First-principles data

In experiments on MgPt3 (Pm-3m), the formation enthalpy is -178 kJ/mol (at 298 K, by solution calorimetry). According to r²SCAN+D3(BJ)+SOC, MgPt3 (space group Pm-3m) (remark: doubtful: it includes the strain energy of another functional's geometry) has an E_f of -0.60 eV atom⁻¹.

At the DFT (PBEsol) level, the CeNiSb2(101) surface (space group P4/nmm, #129) (11.8 Å thin film) shows a workfunction of 4.45 eV.

At the TASK level, the Ba2CN2Br2(010) surface (space group C2/m, #12) (6.9 Å thin film) (remark: doubtful: the result may have an error that comes from the set-up or the analysis) shows a calculated band gap of 4.50 eV.

According to MACE-MPA-0 (machine-learned potential), BaSr3Cu2Si4O14 (space group Cm) has an atomic volume of 14.7 Å³/atom.

According to HSE06 hybrid DFT, a palladium substitutional on copper (site 1 of 2) in luzonite Cu3AsS4 (1 of 15 replaced) has a substitutional energy of 0.90 eV.

At the HSE06 hybrid DFT level, Co2Pt2Ni5 (space group C2/m, #12) shows a net magnetization of 1.02 μ_B/atom.

According to optPBE-vdW, SrCuZn3 (space group Cmcm, #63) (remark: doubtful: it includes the strain energy of another functional's geometry) has an E_f of -0.22 eV atom⁻¹.

According to HSEsol, the Co4NiAl5(110) surface (space group P4/mmm, #123) (6.0 Å thin film) has a workfunction of 4.85 eV.

According to DFT (PBEsol), Mn3CoSi (space group P2_13, #198) (remark: without LO-TO splitting) has an ω_max(Γ) of 448 cm-1.

At the MACE-MPA-0 (machine-learned potential) level, AgAlSiTeSe3 (space group P1, #1) shows a shear modulus (VRH average) of 16.41 GPa, a polycrystalline Young's modulus (Hill) of 42.19 GPa, a maximum zone-centre vibrational frequency of the computational cell of 367.6 cm-1, an energy relative to the composition-weighted average of AgAlSiTe4 and AgAlSiSe4 in their I-4 forms of 7.226 meV per atom, an isotropic Poisson ratio (VRH) of 0.286 and an isotropic aggregate VP of 3.444 km s⁻¹.

At the HSE06 hybrid DFT level, the ScPtNiSn(110) surface (space group F-43m, #216) (6.8 Å thin film) shows a workfunction of 3.92 eV.

At the DFT (PBEsol) level, the B19′ NiTi(001) surface (4.6 Å thin film) shows a density of electronic states g(E) within roughly 0.2 eV on either side of the Fermi level of 1.049 states/eV per atom.

According to rev-vdW-DF2, a bromine substitutional on tellurium (site 3 of 3) in Pt5Se7Te3 (space group P1, #1) (1 of 6 replaced) (remark: doubtful: it includes the strain energy of another functional's geometry) has a substitutional energy of 0.23 eV.

According to PET-OMat-S (machine-learned potential), CsRbGd2Se4 (space group P2/m, #10) has an atomic volume of 33.0 Å³/atom.

At the DFT-LDA level, an atomically thin sheet of AsSe2 (space group C2, #5) (2 layers thick) (remark: doubtful) shows an EA of 3.98 eV.

According to DFT (PBEsol), ScSbTe (space group I4/mmm, #139) has an atomic volume of 24.7 Å³/atom.